Calculations on Sc₄N (P2/m, #10) with r²SCAN (remark: the magnetic order is undecided) yield a maximum on-site magnetic moment of 0.46 Bohr magnetons, a net magnetization of 0.18 T, a modulus of the electron spin polarization P(E_F) of 9 % and an energy by which FM order is favored over the best competing order of 0.0 meV per magnetic atom. With r²SCAN, we obtain for FeLaGeO₅ (C2/c, #15) a maximum on-site magnetic moment of 3.75 Bohr magnetons, a net magnetization of 0.00 T and an energy by which FM order is favored over the best competing order of -171 meV per magnetic atom. Calculations on MnFeSnSe3 (P21/m) with r²SCAN+rVV10 yield a maximum on-site magnetic moment of 4.37 Bohr magnetons, a net magnetization of 0.00 T, a modulus of the electron spin polarization P(E_F) of 0.00 % and an energy by which FM order is favored over the best competing order of -148 meV per magnetic atom. Calculations on PdFeF₄ (Cmmm, #65) with r²SCAN+U yield a maximum on-site magnetic moment of 3.42 Bohr magnetons, a net magnetization of 0.30 T and an energy by which FM order is favored over the best competing order of -41 meV per magnetic atom. With GGA-PBEsol, we obtain for Ga₁₄CrTi₄Ge (I4/m, #87) (remark: the magnetic order is undecided) a maximum on-site magnetic moment of 1.52 Bohr magnetons, a net magnetization of 0.05 T, a modulus of the electron spin polarization P(E_F) of 26 % and an energy by which FM order is favored over the best competing order of 3 meV per magnetic atom. With r²SCAN+U, we obtain for NiIn3O6 (R-3) (remark: the magnetic order is undecided) a maximum on-site magnetic moment of 1.52 Bohr magnetons, a net magnetization of 0.10 T, a modulus of the electron spin polarization P(E_F) of 100 % and an energy by which FM order is favored over the best competing order of 0.0 meV per magnetic atom. Calculations on Cu₂W₅V₃ (P-3, #147) with r²SCAN (remark: the magnetic order is undecided) yield a maximum on-site magnetic moment of 1.88 Bohr magnetons, a net magnetization of 0.04 T and a modulus of the electron spin polarization P(E_F) of 1 %. With HSE06+D3, we obtain for NiZrSe5 (Pmn21) (remark: the magnetic order is undecided) a maximum on-site magnetic moment of 1.46 Bohr magnetons, a net magnetization of 0.00 T and an energy by which FM order is favored over the best competing order of -28 meV per magnetic atom. Calculations on RuAu₂O₃ (P-31m, #162) with r²SCAN yield a maximum on-site magnetic moment of 0.93 Bohr magnetons, a net magnetization of 0.00 T, a modulus of the electron spin polarization P(E_F) of 0.00 % and an energy by which FM order is favored over the best competing order of -128.4 meV per magnetic atom. With r²SCAN, we obtain for Ir₃Fe₂Ti (P-3m1, #164) a maximum on-site magnetic moment of 3.21 Bohr magnetons, a net magnetization of 0.37 T, a modulus of the electron spin polarization P(E_F) of 42 % and an energy by which FM order is favored over the best competing order of -57 meV per magnetic atom. Calculations on PdH₂S₄O₁₄ (P2₁/c, #14) with r²SCAN+rVV10 (remark: the magnetic order is undecided) yield a maximum on-site magnetic moment of 1.40 Bohr magnetons, a net magnetization of 0.09 T and an energy by which FM order is favored over the best competing order of 0.0 meV per magnetic atom. With r²SCAN+U+rVV10, we obtain for Fe₂MnO₄ (P3m1, #156) a maximum on-site magnetic moment of 4.07 Bohr magnetons, a net magnetization of 0.00 T and an energy by which FM order is favored over the best competing order of -227 meV per magnetic atom. As measured, Fe2MnO4 (Fd-3m) has a saturation magnetisation of 0.48 T (polycrystal, 298 K). As measured, Fe2MnO4 (spinel, Fd-3m) has an ordered moment of 4.6 μB (for Mn, 4.2 K, tetrahedral A-site average, about 81% Mn, rest Fe, neutron diffraction). Calculations on garnet-type Ca₃Ge₃V₂O₁₂ with r²SCAN (remark: the magnetic order is undecided) yield a maximum on-site magnetic moment of 1.54 Bohr magnetons and a net magnetization of 0.05 T. With r²SCAN, we obtain for TiMn₂O₇ (C222₁, #20) a maximum on-site magnetic moment of 2.11 Bohr magnetons, a net magnetization of 0.21 T and an energy by which FM order is favored over the best competing order of -106 meV per magnetic atom. With HSE, we obtain for FeMnF₅ (P2₁/c, #14) a maximum on-site magnetic moment of 4.17 Bohr magnetons, a net magnetization of 0.00 T and an energy by which FM order is favored over the best competing order of -74 meV per magnetic atom. With HSE, we obtain for NiLi₂P₄O₁₂ (Pnma, #62) (remark: the magnetic order is undecided) a maximum on-site magnetic moment of 1.76 Bohr magnetons, a net magnetization of 0.00 T and an energy by which FM order is favored over the best competing order of 0.0 meV per magnetic atom. Calculations on Fe₂O₅P (I4₁md, #109) with r²SCAN+U yield a maximum on-site magnetic moment of 3.79 Bohr magnetons, a net magnetization of 0.00 T and an energy by which FM order is favored over the best competing order of -53 meV per magnetic atom. When Fe2O5P (Pnma) is measured, the ordered moment is 4.22 μB (for Fe, the larger of two iron sites, at 12.1 K). With r²SCAN+rVV10, we obtain for Mn₁₁As₄Te₅ (Cmme, #67) a maximum on-site magnetic moment of 4.17 Bohr magnetons, a net magnetization of 0.00 T and an energy by which FM order is favored over the best competing order of -411 meV per magnetic atom. With r²SCAN+rVV10, we obtain for In₂FeSiSe₆ (C2, #5) a maximum on-site magnetic moment of 3.33 Bohr magnetons, a net magnetization of 0.00 T and an energy by which FM order is favored over the best competing order of -11 meV per magnetic atom. With r²SCAN+rVV10, we obtain for Co₂BPSe₆ (Pmn2₁, #31) a maximum on-site magnetic moment of 1.48 Bohr magnetons, a net magnetization of 0.00 T, a modulus of the electron spin polarization P(E_F) of 0.00 % and an energy by which FM order is favored over the best competing order of -29 meV per magnetic atom. Calculations on IrHfBa₂O₆ (P6₃/mmc, #194) with r²SCAN (remark: the magnetic order is undecided) yield a maximum on-site magnetic moment of 0.36 Bohr magnetons, a net magnetization of 0.00 T, a modulus of the electron spin polarization P(E_F) of 0.00 % and an energy by which FM order is favored over the best competing order of -1 meV per magnetic atom. Calculations on RuCr₂S₅ (C2/c, #15) with r²SCAN+rVV10 yield a maximum on-site magnetic moment of 2.55 Bohr magnetons, a net magnetization of 0.00 T and an energy by which FM order is favored over the best competing order of -2 meV per magnetic atom. With r²SCAN+U, we obtain for Cu3WO6 (Pa-3) a maximum on-site magnetic moment of 0.68 Bohr magnetons, a net magnetization of 0.00 T and an energy by which FM order is favored over the best competing order of -15 meV per magnetic atom. Calculations on CuPd₃Ni₂ (P4/mmm, #123) with r²SCAN (remark: the magnetic order is undecided) yield a maximum on-site magnetic moment of 1.00 Bohr magnetons, a net magnetization of 0.39 T, a modulus of the electron spin polarization P(E_F) of 73 % and an energy by which FM order is favored over the best competing order of 1 meV per magnetic atom.